* BaGeCO in R3m: PBEsol atomic volume 19.6 A^3/atom
* Sc2CdS4 in Fd-3m: CHGNet 0.3.0 (machine-learned potential) atomic volume 22.7 A^3/atom
* Ni5Au7AgSn3 in Amm2: PBEsol atomic volume 15.8 A^3/atom
* Nb2F in Fmmm: PBE atomic volume 16.3 A^3/atom
* ZrReS3Te in P3m1, -1.2% biaxial strain in the (0001) plane: PBE+D3(BJ) atomic volume 20.3 A^3/atom
* BiSbSeTe2 in P2/m: MACE-MPA-0+D3(BJ) (machine-learned potential) atomic volume 31.1 A^3/atom
* GaAl3O6 in Cm: MACE-MPA-0+D3(BJ) (machine-learned potential) atomic volume 9.5 A^3/atom
* lanthanum yttriate (LaYO3) in P3m1: rSCAN atomic volume 14.9 A^3/atom
* Nb2CGa MAX phase: PBEsol atomic volume 14.2 A^3/atom
* cubic Sc2O3 in Ia-3: MACE-MPA-0 (machine-learned potential) atomic volume 12.2 A^3/atom; vs experiment: volume 11.80 Å³/atom (diffraction)
* Ta5VC6 in P-3m1: PBE atomic volume 10.9 A^3/atom
* In5AlN5P in P3m1: LDA atomic volume 15.5 A^3/atom
* SrSnBi2 in I4/mmm, +0.8% uniaxial strain along [110]: PET-OMAD-S (machine-learned potential) atomic volume 30.1 A^3/atom
* Sr2TiNbO6 in I4/m, +2% uniaxial strain along [100]: MACE-MPA-0 (machine-learned potential) atomic volume 13.0 A^3/atom
* HfSi3C2Ge2 in Amm2, at 10 GPa: PET-OMAD-S (machine-learned potential) (remark: doubtful: it relaxed to a cell whose proportions differ from the given one's by over 8%) atomic volume 15.0 A^3/atom
* SD-Li2PNO2: SevenNet-0 (machine-learned potential) atomic volume 9.9 A^3/atom
* Au3Ga3Sb2 in Pmm2: PBE atomic volume 23.6 A^3/atom
* Ga3AlB2N6 in Cm, at 10 GPa: LDA atomic volume 8.8 A^3/atom
* AuCuSn2 in Pnnm, +1.5% biaxial strain in the (100) plane: PBE+D3(BJ) atomic volume 21.5 A^3/atom
* TiMoSSe3 in P3m1, -3% biaxial strain in the (0001) plane: PBE+D3(BJ) atomic volume 18.8 A^3/atom
* MgCdZnO3 in P-3m1: SevenNet-l3i5 (machine-learned potential) atomic volume 11.1 A^3/atom
* InGaN2 in R3m, at 1 GPa: PBEsol atomic volume 13.3 A^3/atom
* Tl2Ge2Cl3Br3 in P-4m2: PBEsol atomic volume 29.1 A^3/atom
* VNbO5 in Pm, +1.6% biaxial strain in the (001) plane: PBEsol atomic volume 12.6 A^3/atom
* ErCrC4 in Pbam: PBE atomic volume 10.3 A^3/atom
* Cu2InAlO4 in C2/m, +0.8% uniaxial strain along [010]: LDA atomic volume 11.5 A^3/atom
* In3AlSb4 in Pmm2, +0.75% biaxial strain in the (100) plane: SevenNet-0 (machine-learned potential) atomic volume 35.2 A^3/atom
* ZrWMo2S8 in Pmm2, +2% uniaxial strain along [100]: PBE+D3(BJ) atomic volume 18.4 A^3/atom
* Ga6P5As in P-4m2, +1% uniaxial strain along [100]: GFN1-xTB (tight binding) atomic volume 22.8 A^3/atom
* SrCoSiO4 in Pnma: PBE+U atomic volume 13.7 A^3/atom
* magnesium tin nitride (MgSnN2) in P3m1, -2% biaxial strain in the (0001) plane: MACE-MPA-0+D3(BJ) (machine-learned potential) atomic volume 13.8 A^3/atom
* BaPb2As2O8 in P1, +1% biaxial strain in the (010) plane: SevenNet-l3i5 (machine-learned potential) atomic volume 16.5 A^3/atom